Q: What does GW (G₀W₀@PBE) give for AlYScN3 (P3m1, No. 156)?
A: The theoretical minimum vertical band gap is 2.309 eV.

Task: estimate the PBEsol result for ordered IrGe0.5Si0.5 (Fm-3m, No. 225).
Answer: average Fermi velocity 3.254 10⁵ m/s, spin polarisation near the Fermi level -6.82 %, largest local magnetic moment (spin contribution) 0.137 Bohr magnetons, ħω_p (directional average) 6.877 eV and (ρλ)_avg over directions 6.074 10⁻¹⁶ Ω m²

Q: What does PBEsol give for PtZn (Pm-3m, No. 221)?
A: The density of electronic states g(E) within roughly 0.2 eV on either side of the Fermi level is 0.474 states/eV per atom, the ħω_p (directional average) is 6.890 eV and the (ρλ)_avg over directions is 8.624 10⁻¹⁶ Ω m².

Task: estimate the PET-OMAD-S (machine-learned potential) result for alpha-Sn (Fd-3m, No. 227) ((110) biaxial strain, ε = +1.5%).
Answer: atomic volume 35.5 Å³ per atom
Experiment gives unstrained Sn (Fd-3m) a volume of 34.19 Å³/atom (diffraction).

Q: What does PBEsol give for MoTiGe4 (P4/mmm, No. 123)?
A: The atomic volume is 15.2 Å³ per atom.

Q: What does PBEsol give for TiF2 (Fm-3m)?
A: The theoretical energy band gap is 0.18 eV.

Q: What does r2SCAN+D3(BJ) give for Janus SnSSe (P3m1) (+2% biaxial strain in the (0001) plane)?
A: The atomic volume is 25.1 Å³ per atom.

Q: What does r²SCAN give for Ti2AlC MAX phase (P63/mmc) (at 15 GPa)?
A: The phonon resistivity ρ_ph perpendicular to c at T = 300 K is 6.971 μΩ cm, the c-axis electron-phonon resistivity at 300 K is 24.55 μΩ cm, the electron-phonon coupling parameter is 0.156 and the 300 K electron mean free path is 17.59 nm.
Measurements on Ti2AlC (211 MAX phase, P63/mmc) at ambient pressure find a resistivity of 36 μΩ cm (300 K). Measurements on Ti2AlC (P63/mmc) at ambient pressure find a resistivity of 22.6 μΩ cm (298 K, electrical conductivity).

Q: What does SCAN give for rock-salt NaBr ((110) biaxial strain, ε = -0.5%)?
A: The atomic volume is 25.9 Å³ per atom.
Measurements on unstrained NaBr (Fm-3m) find a volume of 26.64 Å³/atom (diffraction).

Q: What does r²SCAN give for WTiC (R3m, No. 160)?
A: The density of electronic states g(E) within roughly 0.2 eV on either side of the Fermi level is 0.651 states/eV per atom and the average Fermi velocity is 2.615 10⁵ m/s.

Q: What does PBEsol give for tetragonal LiBO2 ((001) biaxial strain, ε = -0.75%)?
A: The cell length a is 4.156 Å, the unit cell dimension c is 6.594 Å, the ρ is 2.901 g/cm³, the average nearest-neighbor distance ⟨d_NN⟩ is 1.598 Å, the minimum distance from O to its nearest neighbors is 1.484 Å and the longest O–X distance (X = first-shell neighbor) is 1.484 Å.
In experiments on unstrained LiBO2 (P21/c), the density is 2.18 g/cm³. In experiments on unstrained LiBO2 (γ, I-42d), a = 4.196, c = 6.511 Å (X-ray diffraction).

Task: estimate the PBEsol result for Al2NiRh (P4/mmm, No. 123).
Answer: lowest optical-branch frequency at the BZ center (negative for an imaginary mode) 154.2 1/cm, phonon resistivity ρ_ph perpendicular to c at T = 300 K 9.288 μΩ cm, c-axis electron-phonon resistivity at 300 K 11.32 μΩ cm, electron-phonon coupling parameter 0.265 and 300 K electron mean free path 17.81 nm

Q: What does HSE06@PBE give for B2AsSb (R3m, No. 160) (under uniaxial strain of +0.75% in the [0001] direction)?
A: The theoretical energy band gap is 1.23 eV.

Q: What does PBEsol give for B11 CuTi?
A: The cell length a is 3.078 Å, the unit cell dimension c is 5.835 Å, the ρ is 6.693 g/cm³, the average nearest-neighbor distance ⟨d_NN⟩ is 2.565 Å, the minimum distance from Ti to its nearest neighbors is 2.604 Å and the longest Ti–X distance (X = first-shell neighbor) is 3.125 Å.
When it is measured, a = 3.108 Å (B11). When CuTi (amorphous) is measured, the density is 6.25 g/cm³.

Task: estimate the r²SCAN result for Ir (under an applied pressure of 7.5 GPa).
Answer: atomic volume 13.9 Å³ per atom
Measurements on Ir (Fm-3m) at ambient pressure find a volume of 14.15 Å³/atom (diffraction).

Task: estimate the PET-OMAD-S (machine-learned potential) result for ordered In0.75Al0.25P (P-4m2, No. 115).
Answer: bulk modulus B 70 GPa